DFT results

LDA predicts that Ni3Cu4 (I4/mmm) has a calculated band gap of 0.00 eV.

PBEsol predicts that hexagonal diamond Si (P63/mmc) has an elastic constant C33 of 211.2 GPa, an elastic constant C44 of 47.07 GPa, a Poisson's ratio (Hill average) of 0.236, a Vickers hardness (empirical estimate) of 9.085 GPa, a longitudinal speed of sound in a polycrystal of 8.651 km/s and a transverse speed of sound in a polycrystal of 5.087 km/s. Measurements on Si (Fd-3m) find a Poisson's ratio of 0.28 (298 K), a Vickers hardness of 11.7 GPa (175 g load), a longitudinal speed of sound of 9101 m/s and a transverse speed of sound of 5420 m/s (average value).

LAK predicts that NbTiAlC (P-3m1) has a density of states within about 0.4 eV of the Fermi level of 0.308 states/eV per atom.

LDA predicts that SnSiO4 (Pmn21) (+0.75% biaxial strain in the (100) plane) has an energy relative to the unstrained cell of 1.413 meV/atom and a mean in-plane stress, positive in tension of 3.003 GPa.

SCAN gives Hf2Sn2PtS10 (P3m1) (remark: doubtful: it includes the strain energy of another functional's geometry) a formation energy of -1.02 eV/atom.

PBE gives ordered Hg0.25Zn0.75Te (P3m1) ((11-20) plane strained biaxially by +3%) an energy relative to the unstrained cell of 12.86 meV/atom and a mean in-plane stress, positive in tension of 2.114 GPa.

SCAN gives Ge2ZrTiO6 (Fm-3m) (remark: doubtful) a hole mass (harmonic mean over directions) of 1.591 m_e.

r2SCAN+rVV10 gives a free-standing 2D crystal of Hf3SnSe2S6 (in-plane ε_xx = ε_yy = +3%) an energy relative to the unstrained cell of 19.46 meV/atom and a mean in-plane stress, positive in tension of 2.510 N/m.

PBEsol gives Ni2Au2In3Sn3 (P3m1) (+1.6% biaxial strain in the (10-10) plane, other dimensions held) a density of states within about 0.2 eV of the Fermi level of 0.354 states/eV per atom, an energy relative to the unstrained cell of 6.551 meV/atom and a mean in-plane stress, positive in tension of 3.150 GPa.

PBE+D4 predicts that matlockite-type BaFCl (P4/nmm) has a calculated smallest direct gap of 5.449 eV.

PBEsol predicts that MgZnIn4O8 (F-43m) has a formation energy of -1.79 eV/atom.

HSE06@PBE gives a free-standing 2D crystal of ZrSn2S6 (in-plane ε_xx = ε_yy = +0.5%) a calculated smallest direct gap of 2.295 eV.

AM05 gives rocksalt chromium mononitride (remark: not the ground state) a calculated band gap of 0.00 eV.

PBEsol gives LaY3N4 (Cmmm) ((001) plane strained biaxially by +2%) a longest distance from N to its first shell of neighbours of 2.569 Å and a strain normal to the (001) plane of -1.094 %.

LDA (VWN) predicts that IrMnCoSi (F-43m) has a mean Fermi velocity of 4.619 10⁵ m/s and a largest spin moment on one atom of 3.164 μB.

PBE predicts that CuGaTi2O6 (R3) (+1.6% uniaxial deformation along [1-100], cell otherwise fixed) has an energy relative to the unstrained cell of 2.215 meV/atom and a uniaxial stress, positive in tension of 4.608 GPa.

PBEsol predicts that Mg2AsI (R3m) (+1.5% axial strain in the [11-20] direction) (remark: without LO-TO splitting) has a highest zone-center phonon of 343 cm-1.

vdW-DF-cx predicts that Pb2ZrHfO6 (Pmm2) (+1.6% axial strain in the [001] direction) has a calculated band gap of 2.22 eV.

SevenNet-0 (machine-learned potential) predicts that Ta4CN (P31m) (remark: without LO-TO splitting) has a highest zone-center phonon of 584 cm-1.

PBE gives Cu5NiSn2 (Pm) (-0.8% axial strain in the [001] direction) a density of states within about 0.2 eV of the Fermi level of 0.334 states/eV per atom.

WC predicts that FeNi (Pm-3m) (at the lattice parameters of FePd) has a magnetic moment of 1.88 μB/atom. When unstrained FeNi (alloy, Fm-3m) is measured, the saturation moment per atom is 1.64 μB (magnetic induction).

RPBE predicts that LiLaW2Se8 (I-4) (remark: doubtful: it includes the strain energy of another functional's geometry) has a formation energy of -0.53 eV/atom.

r2SCAN+rVV10 predicts that As (Imma) (at 2 GPa) has a calculated band gap of 0.00 eV. When As (amorphous) at ambient pressure is measured, the band gap is 1.18 eV (300 K).

PBE predicts that half-Heusler TiPtSn has a volume of 20.2 Å³/atom. Measurements on TiPtSn (F-43m) find a volume of 19.48 Å³/atom (diffraction).